{"compound": "Li2TaPO6", "space_group": "No. 146", "method": "DFT (PBEsol)", "density [g/cm³]": 6.026, "mean nearest-neighbour (NN) spacing [Å]": 1.790, "unit cell dimension a [Å]": 4.914, "unit cell dimension c [Å]": 12.72, "average distance from the P site to its 6 nearest neighbors [Å]": 1.711}
{"compound": "PtAs2", "space_group": "C2/c", "method": "DFT (PBE)", "arithmetic mean of the Voigt and Reuss shear moduli [GPa]": 47.80, "VRH-averaged elastic modulus E [GPa]": 121.4, "VRH Poisson's ratio": 0.270, "longitudinal wave velocity of the polycrystalline aggregate [km s⁻¹]": 4.061, "polycrystalline shear wave velocity [km s⁻¹]": 2.281}
{"compound": "NaCl-type InAs", "method": "MACE-MPA-0 (machine-learned potential)", "arithmetic mean of the Voigt and Reuss shear moduli [GPa]": 26.85, "VRH-averaged elastic modulus E [GPa]": 70.55, "C11 [GPa]": 122.9, "C12 [GPa]": 33.28, "C44 [GPa]": 18.80, "VRH Poisson's ratio": 0.314, "experimental value": "InAs (F-43m): shear modulus 29.5 GPa (isotropic average of measured elastic constants), Young's modulus 74 GPa, Poisson's ratio 0.3"}
{"compound": "PbSnTe2", "space_group": "Pmma", "system": "-0.5% biaxial strain in the (001) plane", "method": "PET-OMat-S (machine-learned potential)", "elastic strain energy [meV per atom]": 0.289, "average in-plane stress (tensile positive) [GPa]": -0.261}
{"compound": "Mg2ZnCdO4", "space_group": "No. 115", "system": "+2% uniaxial strain along [110]", "method": "PET-OMat-S (machine-learned potential)", "elastic strain energy [meV per atom]": 1.069, "stress along the uniaxial loading direction (positive for tension) [GPa]": 1.283}
{"compound": "TaW", "space_group": "No. 10", "method": "DFT (PBEsol)", "computed energy band gap [eV]": 0.0}
{"compound": "K2Li2OI2", "space_group": "No. 139", "method": "PBEsol+D3", "computed energy band gap [eV]": 2.8}
{"compound": "CrVS4", "space_group": "No. 187", "system": "-0.75% biaxial strain in the (0001) plane", "method": "LDA (VWN)", "magnetic moment per atom [μB per atom]": 0.0}
{"compound": "cubic SrTiO3", "space_group": "Pm-3m", "method": "PBEsol0", "computed energy band gap [eV]": 3.9, "experimental value": "band gap 3.25 eV (perovskite, ellipsometry)"}
{"compound": "Mo", "space_group": "P63/mmc", "method": "DFT (PBE)", "cell volume per atom [Å³/atom]": 16, "experimental value": "Mo (Im-3m): volume 15.59 Å³/atom (diffraction)"}
{"compound": "Ni4MnFe3", "space_group": "No. 139", "method": "DFT (PBE)", "cell volume per atom [Å³/atom]": 12}
{"compound": "Ag5PdSn2", "space_group": "No. 25", "method": "DFT (PBE)", "remark": "without LO-TO splitting", "highest-frequency Γ mode without LO–TO splitting [cm⁻¹]": 155}
{"compound": "MgBi2SnO6", "space_group": "No. 146", "method": "AM05", "cell volume per atom [Å³/atom]": 14}
{"compound": "B2 LaAg", "method": "r2SCAN meta-GGA", "bulk modulus [GPa]": 55, "experimental value": "bulk modulus 48.9 GPa (270 K, from measured elastic constants)"}
{"compound": "Zn3S2Se", "space_group": "No. 21", "system": "+1.2% uniaxial strain along [010]", "method": "DFT (PBE)", "elastic strain energy [meV per atom]": 0.546, "stress along the uniaxial loading direction (positive for tension) [GPa]": 1.108}
{"compound": "Ba2HfZrO6", "space_group": "No. 123", "method": "HSE06@PBE", "computed Eg^dir [eV]": 5.397}
{"compound": "AlIn3N4", "space_group": "Cm", "system": "-0.75% biaxial strain in the (010) plane", "method": "PET-OMAD-S+D3(BJ) (machine-learned potential)", "elastic strain energy [meV per atom]": 1.285, "average in-plane stress (tensile positive) [GPa]": -1.960}
{"compound": "SnCO4", "space_group": "P4/nbm", "method": "DFT-LDA", "cell volume per atom [Å³/atom]": 8}
{"compound": "paraelectric LiNbO3", "space_group": "No. 167", "system": "at 16 GPa", "method": "DFT (PBEsol)", "unit cell dimension a [Å]": 5.046, "unit cell dimension c [Å]": 13.22, "density [g/cm³]": 5.054, "mean nearest-neighbour (NN) spacing [Å]": 1.869, "shortest Nb–neighbor distance in the first coordination shell [Å]": 1.946, "longest center-to-vertex distance in the Nb coordination polyhedron [Å]": 1.946, "experimental value": "LiNbO3 (R-3c) at ambient pressure: a = 5.138, c = 13.499 Å (diffraction); LiNbO3 (ilmenite, R3c) at ambient pressure: density 4.628 g/cm³ (single crystal)"}
{"compound": "TiMoIr3Co3", "space_group": "P-4m2", "system": "+2% biaxial strain in the (001) plane, other dimensions held", "method": "DFT (PBEsol)", "mean nearest-neighbour (NN) spacing [Å]": 2.621, "shortest Ir–neighbor distance in the first coordination shell [Å]": 2.612, "longest center-to-vertex distance in the Ir coordination polyhedron [Å]": 2.684}
{"compound": "GaAlN2", "space_group": "P3m1", "system": "+1% biaxial strain in the (0001) plane, other dimensions held", "method": "DFT (PBEsol)", "mean nearest-neighbour (NN) spacing [Å]": 1.923, "shortest Ga–neighbor distance in the first coordination shell [Å]": 1.944, "longest center-to-vertex distance in the Ga coordination polyhedron [Å]": 1.973}
{"compound": "TiTaNbMo3", "space_group": "No. 35", "method": "rSCAN", "density of states within about 0.2 eV of the Fermi energy [states/eV per atom]": 0.914}
{"compound": "M'-YTaO4", "space_group": "No. 13", "system": "-1% biaxial strain in the (010) plane", "method": "DFT (PBEsol)", "remark": "doubtful: the result may have an error that comes from the set-up or the analysis", "effective mass of electrons [m_e]": 1.71}
{"compound": "MnPS3", "system": "2D sheet, on the lattice of MnPSe3", "method": "DFT (PBEsol)", "ionization potential [eV]": 5.4}